SevenNet-0 (machine-learned potential) gives Ga2PSb in P3m1 (P3m1 order with 50% unlike pairs) an atomic volume of 25 Å³/atom.
HSE predicts that CuGaSi₂O₆ in R3, no. 146 (at p = 10 GPa) has an a-axis length of 4.693 Å, a c-axis length of 13.39 Å, a crystal density of 5.566 g/cm³, an average nearest-neighbor distance ⟨dNN⟩ of 1.785 Å, a min. Ga–1NN distance of 1.915 Å and a largest Ga–ligand distance in the first coordination shell of 2.087 Å.
GGA-PBEsol predicts that K2CdZnF6 in Fm-3m (on the lattice of Rb2CdZnF6) has an average nearest-neighbor distance ⟨dNN⟩ of 2.247 Å and an average of the 12 shortest interatomic distances from the K site of 3.006 Å.
ωB97X gives Sr₂Ca₂Bi₂Se in I4/mmm, no. 139 a computed Eg^dir of 4.284 eV and a median optical transition energy E_med of 6.869 eV.
r2SCAN+rVV10 predicts that In₂Te₃ in Imm2, no. 44 has an atomic volume of 36 Å³/atom. Experimentally, In2Te3 (F-43m) has a volume of 35.18 Å³/atom (diffraction).
HSE gives AgAuCu₂In₈ in I4/mmm, no. 139 a DOS within ~0.4 eV of EF of 0.314 states/eV per atom.
HSE gives BaAg₂Ga in R3̄m, no. 166 a DOS within ~0.2 eV of EF of 0.434 states/eV per atom and a mean magnitude of the group velocity on the Fermi surface of 6.988 10⁵ m/s.
r²SCAN gives C₁₀H₆Br₂AuI₄N₂ in P1̄, no. 2 a computed band-gap energy of 0.0 eV.
r2SCAN0 predicts that BaMo2O4 in Imma has a largest on-site spin moment of 2.394 μ_B.
r2SCAN+SOC predicts that V₂NbGe₂ in P4/mbm, no. 127 has a heat of formation of -0.3 eV/atom.
r²SCAN gives U2TlSe6 in Immm (+3.6% biaxial strain in the (001) plane, other dimensions held) (remark: doubtful: this method may have relaxed the cell to another structure than the given one) a net spin moment of 0.6 μ_B/atom.
HSE predicts that half-Heusler TiNiGe has a heat of formation of -0.8 eV/atom.
HSE gives ScIr₂Hf in Fm3̄m, no. 225 a heat of formation of -1.2 eV/atom.
GGA-PBEsol gives Pd₂Ge in P4/nmm, no. 129 (biaxial ε∥ = -1.2%, (001) plane) an atomic volume of 15 Å³/atom.
r2SCAN+rVV10 predicts that C4H10N4O2 in P-1 has an atomic volume of 8 Å³/atom. In the lab, C4H10N4O2 (P-1) shows a volume of 8.77 Å³/atom (295 K, diffraction).
MACE-MPA-0 (machine-learned potential) predicts that NiPd3InSb in P3m1 has an elastic stiffness coefficient c11 of 158.6 GPa, an elastic stiffness coefficient c12 of 144.6 GPa, an elastic stiffness coefficient c13 of 66.45 GPa, an elastic stiffness coefficient c33 of 182.1 GPa and an elastic stiffness coefficient c44 of 11.15 GPa.